Simulation summary

At the LDA level, Ba₃Sn₂As₄ [P2₁/c] shows a hole effective mass (harmonic mean over directions) of 1.056 m0.
According to HSE06, a free-standing 2D crystal of ordered SnS₁.₅Se₀.₅ (+6% uniaxial strain along the shortest lattice vector) has a calculated direct gap E_g,dir of 1.837 eV.
At the MACE-MPA-0 (machine-learned potential) level, Cu₂ScGaO₄ [P3̄m1] (remark: without LO-TO splitting) shows an ω_max(Γ) of 680 1/cm.
At the mBJ level, ordered Rb₀.₅Li₀.₅TaO₃ [R3] (fixed KLiTa₂O₆ cell) shows a conduction-band effective mass of 0.76 m0.
According to r2SCAN, Mn₃FeSn₂O₈ [C2/m] has a calculated k-mesh bandgap (can be wider than the actual bandgap, values under 0.1 eV given as 0) of 0.00 eV.
According to r2SCAN, ordered Ga₀.₅Al₀.₅P [Cm] (-1.2% strain applied along the [010] axis) has a lattice parameter a of 14.36 angstrom, a length of lattice vector b of 3.807 angstrom, a c of 9.228 angstrom, a calculated density of 3.255 g/cm3, an average nearest-neighbour interatomic distance of 2.353 angstrom and a minimum first-shell distance around Al of 2.352 angstrom.
At the PBE level, TiZn₂ [P6₃/mmc] shows a formation energy of -0.19 eV atom⁻¹.
According to Stillinger-Weber (force field), wurtzite CdSe [P6₃mc] has a V/N of 27.7 A^3/atom. As measured, CdSe (P63mc) has a volume of 28.05 Å³/atom (diffraction).
According to PBEsol, ordered AlP₀.₂₅As₀.₇₅ [P4̄m2] has a lowest q = 0 optical phonon frequency ν_opt (minus sign if imaginary) of 81.26 1/cm, a mean high-frequency relative permittivity of 9.226 and an orientationally averaged refractive index in the long-wavelength limit of 3.038.
According to PBEsol, Y₂GeMoS₈ [I4̄m2] (under biaxial strain of -3% in the (001) plane, other dimensions fixed) has a calculated bandgap energy of 0.67 eV.
At the PBE level, ZrSi3O8 [Fmm2] (-3% uniaxial strain along [001]) shows a conduction-band effective mass of 0.69 m0.
At the PBEsol level, Sr₄As₂O [I4/mmm] shows a lattice parameter a of 4.817 angstrom, a c of 16.20 angstrom, a calculated density of 4.560 g/cm3 and an average nearest-neighbour interatomic distance of 2.718 angstrom. Experiment gives it a = 4.831 Å.
According to PBEsol, CoAl [P6₃/mmc] (spin polarization neglected) has a V/N of 11.9 A^3/atom.
According to r2SCAN, B1 InSb (+1% (001) biaxial strain) (remark: without LO-TO splitting) has an ω_max(Γ) of 109 1/cm. Experiment gives unstrained InSb (F-43m) a highest zone-centre phonon of 179.5 cm⁻¹ (300 K, THz-TDS and far-FTIR reflectivity).
According to EAM (force field), Co₃NiAl₄ [R3] has a lowest q = 0 optical phonon frequency ν_opt (minus sign if imaginary) of 54.08 1/cm.
According to PET-OMAD-S (machine-learned potential), RuPt₂Ni [P4/mmm] (-3.6% strain applied along the [110] axis) has a V/N of 13.3 A^3/atom.
According to PET-OMat-S (machine-learned potential), Hf₄Al₂CN [P3̄m1] has a formation energy of -0.92 eV atom⁻¹.
At the r2SCAN level, Fe₃Co₄PtPd₄ [Pmm2] (-0.75% (010) biaxial strain) shows a magnetic moment of 1.53 μ_B/atom.
According to TPSS, B₃Al₂Sb₅ [C2] (remark: doubtful: it includes the strain energy of another functional's geometry) has a formation energy of 0.29 eV atom⁻¹.
At the HSE06@PBE level, SrAl₂HfO₆ [R32] shows a calculated bandgap energy of 5.63 eV.
At the LAK level, RuAg₂ [Fm3̄m] shows a calculated bandgap energy of 0.00 eV.
According to GFN1-xTB (tight binding), ordered W₀.₅Mo₀.₅S₁.₇₅Te₀.₂₅ [P3m1] (+1.5% (0001) biaxial strain) has an elastic strain energy of 5.043 meV atom⁻¹ and a direction-averaged in-plane stress σ_ip (positive for tension) of 3.019 GPa.
At the SevenNet-0 (machine-learned potential) level, ordered MgZr₀.₅Ti₀.₅O₃ [I4mm] (at 5 gigapascals) shows an enthalpy relative to the P4/mmm phase of -261.9 meV atom⁻¹.
According to PET-OMat-S+D3(BJ) (machine-learned potential), Cd₃SeTe₂ [P3m1] has a V/N of 32.6 A^3/atom.